DFT results

formula  symmetry  method  remark  formation energy [eV/atom]  measured
ordered AlP0.4As0.6  I-4m2  DFT-HSE06  -  -0.67  -
CaAl2Te4  I422  DFT-r2SCAN  -  -0.92  -
Ti2Hf3CN4  P-6m2  PET-OMat-S (machine-learned potential)  -  -1.19  -
TiAg  Pmma  DFT (LDA)  doubtful: it includes the strain energy of another functional's geometry  0.08  TiAg (P4/nmm): formation enthalpy = -3.199 kJ/mol (powder, direct synthesis calorimetry)
Cd4MgSe2Te3  Imm2  DFT-r2SCAN  -  -0.73  -
KNaCs2Se2  P4mm  SevenNet-l3i5 (machine-learned potential)  -  -0.91  -
La3MgN  P4/mmm  TM  doubtful: it includes the strain energy of another functional's geometry  -0.62  -
AgAuGe2Se2S4  Cm  HSE06+D3(BJ)  -  -0.21  -